DFT results

RPA@r²SCAN gives MoTlOF2 [P4/mmm] (Pmmm atomic arrangement) (remark: doubtful: it includes the strain energy of another functional's geometry) an energy difference ΔE with respect to the P4/mmm ordered configuration of -0.117 meV per atom. M06-2X predicts that chalcostibite CuSbS2 (uniaxially strained by -3.6% along [010], zero transverse strain) has a calculated E_g (direct) of 4.468 eV. In experiments on unstrained CuSbS2 (Pnma), the smallest direct gap is 1.6 eV (300 K, optical absorption). DFT (PBEsol) gives GaAlPAs [Pmm2] (ε_biax = +1.5% in the (100) plane) an a-axis lattice constant of 3.900 Å, a unit-cell edge length b of 3.993 Å, a lattice parameter c of 5.639 Å, a calculated density of 3.831 g/cm3, a mean nearest-neighbor separation of 2.407 Å and a minimum first-shell coordination distance d_min of Ga of 2.388 Å. DFT (PBEsol) gives Ta3W3Mo2 [Immm] a near-Fermi-level density of states (DOS, window half-width ≈ 0.2 eV) of 0.466 states/eV per atom. v2-sregTM predicts that Cd4Cu2S5O [C2/m] (pressurized to 7.5 GPa) has a calculated energy band gap of 0.00 eV. DFT (PBEsol) predicts that Sc4IrCoFe2 [R-3m] has a volume of 14.9 Å^3/atom. r2SCAN meta-GGA gives YAl6BN8 [P3m1] a directionally averaged hole effective mass (harmonic mean) of 1.213 m_e. DFT (PBEsol) gives AgCSe3 [R-3c] a calculated energy band gap of 0.00 eV. HSE06 hybrid DFT predicts that Y2InGa2N5 [I4mm] has a calculated E_g (direct) of 1.470 eV. HSE06 hybrid DFT predicts that CrPt2Zn [P4/mmm] has a volume of 14.5 Å^3/atom. PET-OMat-S (machine-learned potential) gives Ir3Co4Ru [Cm] a formation energy of 0.06 eV atom⁻¹. HSE06 hybrid DFT predicts that Rb3CrTe4 [I-43m] has a largest single-site spin moment (m_max) of 2.951 μB. PET-MAD-S 1.6 (machine-learned potential) predicts that ThBi [P63/mmc] has an elastic-constant Debye temperature T_D of 161.2 K. GW (G0W0 from HSE06) predicts that N [R-3c] has a calculated E_g (direct) of 14.08 eV. Experimentally, N2 (Pa-3) has an optical gap of 8.5 eV (film, 6 K, VUV absorption). TPSS predicts that ScNbCN [P-6m2] has a near-Fermi-level density of states (DOS, window half-width ≈ 0.2 eV) of 0.372 states/eV per atom. HSE06 hybrid DFT predicts that Ta2AlC MAX phase [P63/mmc] has an incompressibility of 207 GPa. In experiments on it, the bulk modulus is 251 GPa (by compression in a diamond-anvil cell).